Simulation summary

GFN1-xTB (tight binding) predicts that monoclinic Ag₂Br₄Pb (C2/m, #12) ((010) in-plane biaxial strain of +1.5%) (remark: doubtful: it relaxed to a cell whose proportions differ from the given one's by over 8%) has a minimum optical phonon frequency ω_min at the Γ point (imaginary modes negative) of 30.59 cm^-1.

PBEsol predicts that Zn2SnSiN4 (Pm) has a minimum optical phonon frequency ω_min at the Γ point (imaginary modes negative) of 99.42 cm^-1.

HSE06 gives chalcopyrite-type GeP₂Zn a minimum optical phonon frequency ω_min at the Γ point (imaginary modes negative) of 100.1 cm^-1.

PBEsol predicts that Si2N2O (Cmc21) has a minimum optical phonon frequency ω_min at the Γ point (imaginary modes negative) of 177.9 cm^-1, an average ε_∞ of 3.405 and a n_avg (long-wavelength limit, mean over directions) of 1.845. As measured, it has a refractive index of 1.855 (at 589 nm, middle principal value).